Calculated properties

formula & symmetry & case & theory & remark & result & experiment \\
\hline
monoclinic Mn2Pd3Sn(010) surface & #12 & - & r²SCAN & - & surface energy 1.26 J/m² & - \\
hexagonal diamond Si & #194 & - & HSE & - & calculated band gap 0.96 eV & band gap 1.2 eV (4-layer polytype, optical transmission) \\
zircon-type YAsO4 & #141 & - & r2SCAN, of the electrons alone, at long wavelengths & - & birefringence 0.116; refractive index 1.828 & - \\
tetragonal KInTe2 & #140 & start: r²SCAN & G0W0 from r2SCAN & - & least direct gap by G0W0 from r2SCAN 2.41 eV; excess of the least direct gap over the band gap by G0W0 from r2SCAN 0.26 eV & - \\
monoclinic RbNb3O8 & #11 & - & r²SCAN & - & electronic permittivity by r2SCAN 3.50 & - \\
triclinic VS2Cl2 & #2 & - & r2SCAN+D4 & - & density 2.92 g/cm³; energy above competing phases 46 meV/atom & - \\
monoclinic K6Ti2O7 & #14 & - & HSE & - & calculated band gap 5.03 eV & - \\
rhombohedral Ta2Al4C5 & #166 & - & r²SCAN & - & surface energy of the lowest termination of the easiest face at the C-rich limit 1.14 J/m²; work function of the lowest termination of the easiest face at the C-rich limit 3.67 eV & - \\
triclinic WBe8Si7As12P4 & #1 & - & r²SCAN & the magnetic order is undecided & largest atomic moment 1.02 μB; magnetisation 0.04 T & - \\
monoclinic La3AgSn3(001) surface & #12 & - & r²SCAN & - & work function 3.74 eV & - \\
Ag2CdSiTe4 & I-42m & - & HSE06+D3 & - & calculated least direct gap 1.24 eV; calculated band gap with spin-orbit coupling 1.01 eV; density 6.01 g/cm³; energy above competing phases 18 meV/atom & - \\
rhombohedral MgZrN2 & #166 & - & HSE & - & calculated least direct gap 3.17 eV; calculated band gap with spin-orbit coupling 2.02 eV & - \\